crystal & space group & case & functional & remark & result & experiment \\
\hline
calcium zirconium fluoride (CaZrF$_{6}$) & Cmme, no. 67 & strontium-for-calcium substitution ($\mathrm{Sr_{Ca}}$), 1 in every 4 substituted & r²SCAN & - & unit-cell edge length a 7.515 angstrom; unit-cell parameter b 10.67 angstrom; length of lattice vector c 5.209 angstrom; doped-site bond distance d$_{avg}$, averaged over the 6 nearest neighbours 2.422 angstrom; lattice volume change on a per-atom basis 1.985 % & - \\
pyrite-type PdN$_{2}$ & - & arsenic-for-palladium substitution ($\mathrm{As_{Pd}}$), 1 in every 16 substituted & r²SCAN & - & unit-cell edge length a 4.987 angstrom; doped-site bond distance d$_{avg}$, averaged over the 6 nearest neighbours 2.216 angstrom; lattice volume change on a per-atom basis -1.723 % & - \\
InAl$_{5}$N$_{4}$P$_{2}$ & Cm, no. 8 & germanium-for-aluminum substitution ($\mathrm{Ge_{Al}}$) (site 3 of 5), 1 in every 15 substituted & PBEsol & - & unit-cell edge length a 12.77 angstrom; unit-cell parameter b 3.306 angstrom; length of lattice vector c 8.405 angstrom; doped-site bond distance d$_{avg}$, averaged over the 4 nearest neighbours 2.388 angstrom; lattice volume change on a per-atom basis 1.380 % & - \\
rubidium gold oxide (Rb$_{4}$Au$_{2}$O) & P-1, no. 2 & strontium-for-rubidium substitution ($\mathrm{Sr_{Rb}}$) (16-fold site), 1 in every 20 substituted & r²SCAN & - & unit-cell edge length a 4.400 angstrom; unit-cell parameter b 6.803 angstrom; length of lattice vector c 8.653 angstrom; average distance from the dopant site to its nearest neighbor 2.240 angstrom; lattice volume change on a per-atom basis -0.547 % & - \\
zirconium sulfide (ZrS$_{3}$) & P2$_{1}$/m, no. 11 & zinc-for-sulfur substitution ($\mathrm{Zn_{S}}$) (site 2 of 3), 1 in every 36 substituted & rVV10 & doubtful: the k-mesh, or the interpolation on it, may be too coarse & unit-cell edge length a 5.100 angstrom; unit-cell parameter b 3.675 angstrom; length of lattice vector c 9.047 angstrom; average distance from the dopant site to its nearest neighbor 2.312 angstrom; lattice volume change on a per-atom basis -1.577 % & - \\
ruthenium nickel silicide (RuNiSi) & Pnma, no. 62 & - & r²SCAN & - & unit-cell edge length a 5.504 angstrom; unit-cell parameter b 3.708 angstrom; length of lattice vector c 6.960 angstrom; crystallographic density D$_{x}$ 8.785 g/cm³; average nearest-neighbor distance 2.322 angstrom; minimum interatomic distance 2.263 angstrom & - \\
scandium indium aluminum nitride (Sc$_{3}$In$_{2}$AlN$_{6}$) & P2/m, no. 10 & carbon-for-nitrogen substitution ($\mathrm{C_{N}}$) (next to 4 In and 2 Sc), 8.33% C doping & r²SCAN & - & unit-cell edge length a 5.530 angstrom; unit-cell parameter b 3.163 angstrom; length of lattice vector c 7.837 angstrom; doped-site bond distance d$_{avg}$, averaged over the 6 nearest neighbours 2.298 angstrom; lattice volume change on a per-atom basis 1.031 % & - \\
BaSrAu4 & P6/mmm & - & r²SCAN & - & unit-cell edge length a 4.806 angstrom; length of lattice vector c 8.039 angstrom; crystallographic density D$_{x}$ 10.46 g/cm³; average nearest-neighbor distance 2.993 angstrom; minimum interatomic distance 2.775 angstrom & - \\
Na2CoSnO4 & P2/m & Bi substituting for Sn, 1 in 4 & r²SCAN & - & unit-cell edge length a 5.495 angstrom; unit-cell parameter b 3.157 angstrom; length of lattice vector c 5.687 angstrom; doped-site bond distance d$_{avg}$, averaged over the 6 nearest neighbours 2.284 angstrom; lattice volume change on a per-atom basis 2.561 % & - \\
Ag3P11 & Cm & Au substituting for Ag (site 3 of 3), 1 in 6 & r²SCAN & - & unit-cell edge length a 13.04 angstrom; unit-cell parameter b 7.562 angstrom; length of lattice vector c 6.614 angstrom; doped-site bond distance d$_{avg}$, averaged over the 4 nearest neighbours 2.470 angstrom; lattice volume change on a per-atom basis -0.903 % & - \\
U2PdS4 & Fdd2 & Pt substituting for Pd, 1 in 4 & PBEsol & - & unit-cell edge length a 10.36 angstrom; unit-cell parameter b 13.04 angstrom; length of lattice vector c 8.045 angstrom; doped-site bond distance d$_{avg}$, averaged over the 4 nearest neighbours 2.451 angstrom; lattice volume change on a per-atom basis -0.151 % & - \\
La6NiSn2 & Fm-3m & Zn substituting for Ni, 1 in 4 & r²SCAN & - & unit-cell edge length a 10.41 angstrom; doped-site bond distance d$_{avg}$, averaged over the 6 nearest neighbours 2.786 angstrom; lattice volume change on a per-atom basis 0.899 % & - \\
Au-Cu-Zn compound AuCu$_{2}$Zn & Pmm2, no. 25 & gallium-for-zinc substitution ($\mathrm{Ga_{Zn}}$), 1 in every 8 substituted & r²SCAN & - & unit-cell edge length a 2.796 angstrom; unit-cell parameter b 3.500 angstrom; length of lattice vector c 5.557 angstrom; doped-site bond distance d$_{avg}$, averaged over the 12 nearest neighbours 2.705 angstrom; lattice volume change on a per-atom basis 0.238 % & - \\
Sr2Zn6Ga3 & - & (10-10) film, about 13 Å thick (on the ordered crystal's own axes) & PBEsol & - & unit-cell edge length a 4.205 angstrom; unit-cell parameter b 7.693 angstrom; average nearest-neighbor distance 2.650 angstrom; z$_{max}$ − z$_{min}$ of the atomic positions 11.71 angstrom & - \\
SnS & Cmc21 & - & r2SCAN+rVV10 & - & unit-cell edge length a 3.978 angstrom; unit-cell parameter b 11.47 angstrom; length of lattice vector c 4.327 angstrom; crystallographic density D$_{x}$ 5.072 g/cm³; average nearest-neighbor distance 2.607 angstrom; average layer-to-layer distance 5.736 angstrom & SnS (herzenbergite, Pnma): density = 5.197 g/cm³ (calculated from cell, X-ray) \\
CsSnS3 & - & (110) film, about 7 Å thick & PBEsol & - & unit-cell edge length a 7.632 angstrom; unit-cell parameter b 11.44 angstrom; average nearest-neighbor distance 2.537 angstrom; z$_{max}$ − z$_{min}$ of the atomic positions 6.071 angstrom & - \\
platinum oxide (Pt$_{3}$O$_{4}$) & Pm-3n, no. 223 & - & r²SCAN & - & unit-cell edge length a 5.606 angstrom; crystallographic density D$_{x}$ 12.24 g/cm³; average nearest-neighbor distance 1.982 angstrom; average distance between O and its 3 nearest neighbours 1.982 angstrom & a = 5.585 Å; Pt3O4 (cubic): density = 12.3 g/cm³ \\
La$_{4}$SbTe$_{7}$ & P-4m2, no. 115 & selenium-for-tellurium substitution ($\mathrm{Se_{Te}}$) (site 2 of 5), 1 in every 14 substituted & r²SCAN & - & unit-cell edge length a 4.501 angstrom; length of lattice vector c 18.80 angstrom; doped-site bond distance d$_{avg}$, averaged over the 8 nearest neighbours 3.256 angstrom; lattice volume change on a per-atom basis -1.230 % & - \\
BaH$_{2}$At & Cm, no. 8 & - & PBEsol & - & unit-cell edge length a 6.537 angstrom; unit-cell parameter b 6.569 angstrom; length of lattice vector c 10.35 angstrom & - \\
cesium magnesium hydride (CsMgH$_{3}$) & R-3m, no. 166 & - & r²SCAN & - & unit-cell edge length a 6.228 angstrom; length of lattice vector c 22.22 angstrom & a = 6.252, c = 22.382 Å (X-ray and neutron powder diffraction at ambient conditions) \\
SbAsTe$_{3}$ & C2/m, no. 12 & lead-for-antimony substitution ($\mathrm{Pb_{Sb}}$), 1 in every 6 substituted & r2SCAN+D3(BJ) & - & unit-cell edge length a 14.56 angstrom; unit-cell parameter b 4.158 angstrom; length of lattice vector c 10.39 angstrom; doped-site bond distance d$_{avg}$, averaged over the 6 nearest neighbours 3.161 angstrom; lattice volume change on a per-atom basis -0.496 % & - \\
magnesium indium aluminum telluride (MgInAlTe$_{4}$) & I-4, no. 82 & gallium-for-indium substitution ($\mathrm{Ga_{In}}$), 1 in every 5 substituted & r²SCAN & - & unit-cell edge length a 6.231 angstrom; length of lattice vector c 12.25 angstrom; doped-site bond distance d$_{avg}$, averaged over the 4 nearest neighbours 2.654 angstrom; lattice volume change on a per-atom basis -0.947 % & - \\
vanadium tin platinum selenide (VSn$_{2}$PtSe$_{8}$) & P2/m, no. 10 & nitrogen-for-selenium substitution ($\mathrm{N_{Se}}$) (next to 1 Pt and 2 Sn), 1 in every 16 substituted & r2SCAN+D3(BJ) & - & unit-cell edge length a 5.803 angstrom; unit-cell parameter b 3.695 angstrom; length of lattice vector c 12.90 angstrom; doped-site bond distance d$_{avg}$, averaged over the 3 nearest neighbours 2.149 angstrom; lattice volume change on a per-atom basis -0.925 % & - \\
Pd-Cu-In compound Pd$_{3}$Cu$_{3}$In$_{2}$ & Pmmm, no. 47 & germanium-for-indium substitution ($\mathrm{Ge_{In}}$), 1 in every 8 substituted & r²SCAN & - & unit-cell edge length a 3.942 angstrom; unit-cell parameter b 3.969 angstrom; length of lattice vector c 7.548 angstrom; doped-site bond distance d$_{avg}$, averaged over the 12 nearest neighbours 2.704 angstrom; lattice volume change on a per-atom basis -1.084 % & - \\
Ni5InTe & P4/mmm & - & r²SCAN & - & unit-cell edge length a 3.731 angstrom; length of lattice vector c 7.024 angstrom & - \\
barium zinc silicide (Ba$_{3}$Zn$_{4}$Si$_{4}$) & Immm, no. 71 & - & r²SCAN & - & unit-cell edge length a 4.370 angstrom; unit-cell parameter b 4.795 angstrom; length of lattice vector c 25.04 angstrom & - \\
B$_{5}$P$_{2}$AsSb$_{2}$ & Imm2, no. 44 & tellurium-for-antimony substitution ($\mathrm{Te_{Sb}}$) (site 1 of 2), 1 in every 10 substituted & r²SCAN & - & unit-cell edge length a 3.436 angstrom; unit-cell parameter b 3.437 angstrom; length of lattice vector c 24.49 angstrom; doped-site bond distance d$_{avg}$, averaged over the 4 nearest neighbours 2.236 angstrom; lattice volume change on a per-atom basis 0.035 % & - \\
CdHgZnS3 & P1 & - & rev-vdW-DF2 & - & unit-cell edge length a 4.105 angstrom; unit-cell parameter b 6.594 angstrom; length of lattice vector c 10.01 angstrom & - \\
Ti-Nb compound Ti$_{7}$Nb$_{3}$ & - & (100) thin film, with a thickness of about 13 Å, orientation given in the ordered crystal's own axes & PBEsol & - & unit-cell edge length a 4.593 angstrom; unit-cell parameter b 5.625 angstrom; average nearest-neighbor distance 2.643 angstrom; z$_{max}$ − z$_{min}$ of the atomic positions 11.37 angstrom & - \\
Mg2InSbN4 & Pmn21 & Cu substituting for Mg, 1 in 8 & r²SCAN & - & unit-cell edge length a 6.791 angstrom; unit-cell parameter b 5.941 angstrom; length of lattice vector c 5.500 angstrom; doped-site bond distance d$_{avg}$, averaged over the 4 nearest neighbours 2.055 angstrom; lattice volume change on a per-atom basis -0.385 % & - \\
Rh-Sn compound RhSn & P6$_{3}$/mmc, no. 194 & - & r²SCAN & - & unit-cell edge length a 3.918 angstrom; length of lattice vector c 5.731 angstrom; crystallographic density D$_{x}$ 9.660 g/cm³; average nearest-neighbor distance 2.678 angstrom; minimum interatomic distance 2.678 angstrom & - \\
tantalum tungsten molybdenum selenide (TaWMo$_{2}$Se$_{8}$) & P-6m2, no. 187 & bismuth-for-molybdenum substitution ($\mathrm{Bi_{Mo}}$), 1 in every 6 substituted & r2SCAN+rVV10 & - & unit-cell edge length a 3.410 angstrom; length of lattice vector c 26.01 angstrom; doped-site bond distance d$_{avg}$, averaged over the 6 nearest neighbours 2.826 angstrom; lattice volume change on a per-atom basis 3.337 % & - \\